{"compound": "Li2RbF3 (100) surface", "space_group": "I4/mmm, tetragonal", "system": "film 7.7 angstroms in thickness", "method": "WC", "surface energy [J/m2]": 0.46}
{"compound": "Zn2Cu2Mg3P4", "space_group": "P-3m1, trigonal", "system": "arsenic at the phosphorus position (3-fold site), 1 out of 12", "method": "r²SCAN+SOC", "DOS within ~0.4 eV of E_F [states/eV per atom]": 0.050}
{"compound": "Hf6Fe5Co", "space_group": "Immm", "system": "(001) surface, 19.8 Å film", "method": "MACE-MPA-0 (machine-learned potential)", "surface energy [J/m2]": 1.93}
{"compound": "BaSrCdPBi", "space_group": "Cmc21", "system": "(100) surface, 4.6 Å film", "method": "DFT-HSE06", "average nearest-neighbour interatomic distance [Å]": 2.822, "slab thickness between the outermost nuclei [Å]": 2.449, "separation of the closest pair of atoms [Å]": 2.587}
{"compound": "In7Rh5", "space_group": "I4mm, tetragonal", "system": "neutral vacancy on the indium sublattice (site 2 of 3), Rh-rich environment, 36 atoms per supercell", "method": "DFT-r2SCAN", "E_f [eV]": 1.69}
{"compound": "Zn2CuAg (100) surface", "space_group": "I-4m2, tetragonal", "system": "film 7.4 angstroms in thickness", "method": "SCAN+rVV10", "remark": "doubtful", "workfunction [eV]": 4.38}
{"compound": "AuZr (110) surface", "space_group": "P4/mmm, tetragonal", "system": "film 10.7 angstroms in thickness", "method": "SCAN+rVV10", "surface energy [J/m2]": 1.68}
{"compound": "SnRu5Hf4 (101) surface", "space_group": "P4/mmm, tetragonal", "system": "film 9.5 angstroms in thickness", "method": "DFT-r2SCAN", "workfunction [eV]": 3.60}
{"compound": "AlGa2Ag3Se6", "space_group": "I-4, tetragonal", "system": "mercury at the gallium position (site 2 of 3), 1 out of 4", "method": "MVS", "remark": "doubtful: the moment doesn't fit the electron count, so bands are partly filled on this k-mesh", "total spin magnetic moment of the cell [μB]": 0.674, "largest local magnetic moment (spin contribution) [μB]": 0.068}
{"compound": "Sn2FeSr3O9", "space_group": "P-3m1, trigonal", "method": "DFT-HSE06", "magnetic moment [μB/atom]": 0.27}
{"compound": "m-hafnium oxide", "system": "magnesium at the hafnium position, doped with 12.5% magnesium", "method": "DFT-PBEsol", "calculated max. energy gap near E_F [eV]": 3.918, "calculated HOMO-LUMO gap [eV]": 0.042, "experiment": "undoped HfO2 (P21/c): band gap 5.9 eV"}
{"compound": "Cu2HgPbSe4", "space_group": "Amm2", "method": "DFT-PBEsol", "DOS within ~0.4 eV of E_F [states/eV per atom]": 0.475}
{"compound": "NiCoSc10", "space_group": "P-1, triclinic", "method": "SevenNet-0 (machine-learned potential)", "bulk modulus B [GPa]": 61}
{"compound": "cubic boron arsenide", "system": "nickel at the boron position, 1 out of 27", "method": "OFR2", "remark": "doubtful", "calculated max. energy gap near E_F [eV]": 0.425, "experiment": "undoped BAs (zincblende, F-43m): band gap 1.83 eV (single crystal, UV-Vis transmission)"}
{"compound": "Zn2AuZr", "system": "(110)-oriented film, approximately 9 Å thick, with Cd on the outermost Zn sites", "method": "DFT-r2SCAN", "DOS within ~0.2 eV of E_F [states/eV per atom]": 0.468}
{"compound": "β′-molybdenum trioxide", "system": "tin at the molybdenum position (site 1 of 2), 1 out of 8", "method": "DFT-HSE06", "remark": "doubtful", "total spin magnetic moment of the cell [μB]": 0.500, "largest local magnetic moment (spin contribution) [μB]": 0.082}
{"compound": "ZnHg5Te6", "space_group": "Pmm2, orthorhombic", "system": "gallium at the mercury position (site 1 of 3), 1 out of 10", "method": "DFT-HSE06", "calculated HOMO-LUMO gap [eV]": 0.000}
{"compound": "GaAgMgCaSe4", "space_group": "I-4, tetragonal", "method": "PET-OMat-S (machine-learned potential)", "E_f [eV/atom]": -0.97}
{"compound": "Al3GaBAs5 (11-20) surface", "space_group": "R3m, rhombohedral", "system": "film 3.9 angstroms in thickness", "method": "r²SCAN+D4", "CBM depth below vacuum [eV]": 3.75}
{"compound": "Sc3RhCo2", "space_group": "P4/mmm", "method": "vdW-DF", "magnetic moment [μB/atom]": 0.07}
{"compound": "Ga2Zn2Y (100) surface", "space_group": "P4/nmm, tetragonal", "system": "film 6.1 angstroms in thickness", "method": "DFT-HSE06", "calculated energy gap [eV]": 0.00}
{"compound": "In3Rh4Mg", "space_group": "I4/mmm, tetragonal", "system": "neutral vacancy on the rhodium sublattice, 32-atom cell, μ_i = μ_i(pure element)", "method": "DFT-r2SCAN", "E_f [eV]": 1.09}
{"compound": "CuIrHfSc", "space_group": "F-43m, cubic", "method": "SevenNet-0 (machine-learned potential)", "remark": "without LO-TO splitting", "ω_max(Γ) [cm⁻¹]": 163}
{"compound": "TaNb2Ru5", "space_group": "Pbam", "method": "DFT-HSE06", "calculated energy gap [eV]": 0.00}